Task: estimate the HSE03 result for a (112̄0)-oriented film of BeZnS₂ (about 7 Å thick ({110} on the underlying cubic axes)).
Answer: calculated bandgap energy 4.0 eV

Q: What does DFT-PBEsol give for a (001)-oriented film of WCr (about 12 Å thick, with Ta for the outermost W)?
A: The calculated bandgap energy is 0.0 eV.

Task: estimate the DFT-PBEsol result for the (110) facet of SrAgBi (No. 216) (12.5 Å film) (remark: doubtful: the gap is so narrow that the bands may be crossed or inverted).
Answer: calculated bandgap energy 0.1 eV

In experiments on CuAlBr4 (P-42c), the optical gap is 4.39 eV (powder, diffuse reflectance onset).
Q: What does DFT-PBEsol give for α-CuAlBr₄ (No. 112)?
A: The calculated bandgap energy is 2.2 eV.

Q: What does r2SCAN+SOC give for Mg₂SeTe (No. 123)?
A: The calculated bandgap energy is 1.1 eV.

Task: estimate the DFT (LDA) result for a (101̄0)-oriented film of Cu₅Al (about 8 Å thick ({11-20} on the underlying hexagonal axes)).
Answer: calculated bandgap energy 0.0 eV

Task: estimate the hybrid DFT (HSE06) result for the (101̄0) facet of Y₃CuAl₃Ge₂ (No. 189) (12.0 Å film).
Answer: calculated bandgap energy 0.0 eV

Q: What does PBEsol+DMFT give for the (010) surface of IrPdSi2 (Pmc21) (6.1 Å film)?
A: The calculated bandgap energy is 0.0 eV.

Task: estimate the optB86b-vdW result for the (110) facet of Sn₃Se₄ (No. 12) (3.8 Å film).
Answer: calculated bandgap energy 0.5 eV

Task: estimate the MS1 result for Si₅Ge₃N₁₆ (No. 2).
Answer: calculated bandgap energy 4.0 eV

Task: estimate the r2SCAN+D3(BJ) result for Bi₂TeSe₃Cl₈ (No. 1).
Answer: calculated bandgap energy 1.4 eV

Task: estimate the DFT (r2SCAN) result for the (110) facet of Y₂Ni₃ (No. 64) (8.8 Å film).
Answer: calculated bandgap energy 0.0 eV

Q: What does TM give for PuZnGa (Imma)?
A: The calculated bandgap energy is 0.0 eV.

Q: What does OFR2 give for IrPdCoNiSi₂ (No. 25)?
A: The calculated bandgap energy is 0.0 eV.

Task: estimate the hybrid DFT (HSE06) result for a (101̄0)-oriented film of TiCu₂ (about 7 Å thick).
Answer: calculated bandgap energy 0.0 eV

Task: estimate the HISS result for ZrNbO₄ (No. 12).
Answer: calculated bandgap energy 1.6 eV

Task: estimate the HISS result for the (110) facet of V₄WIr₅ (No. 123) (7.7 Å film).
Answer: calculated bandgap energy 0.0 eV

Q: What does MS2 give for Co₂FeSi (No. 221)?
A: The calculated bandgap energy is 0.0 eV.

Q: What does hybrid DFT (HSE06) give for Hg₃Zn₂Te₅ (No. 44)?
A: The calculated bandgap energy is 0.7 eV.

Q: What does HSE12s give for Cs₂Ag₂CrTe₄ (No. 12)?
A: The calculated bandgap energy is 0.0 eV.

Q: What does hybrid DFT (HSE06) give for the (001) facet of Ta₃Au₂ (No. 139) (15.2 Å film)?
A: The calculated bandgap energy is 0.0 eV.

Q: What does GW (G₀W₀@r2SCAN) give for Li9BiSb2 (Immm)?
A: The calculated bandgap energy is 1.2 eV.

Q: What does hybrid DFT (HSE06) give for a (100)-oriented film of Mg₂Ir₃Zn₆ (about 9 Å thick (on the ordered crystal's own axes), with Ca for the outermost Mg)?
A: The calculated bandgap energy is 0.0 eV.

When bulk AgInSe2 (chalcopyrite, I-42d) is measured, the band gap is 1.24 eV (300 K).
Task: estimate the DFT (r2SCAN) result for the (112̄0) facet of AgInSe₂ (No. 166) (7.9 Å film).
Answer: calculated bandgap energy 2.6 eV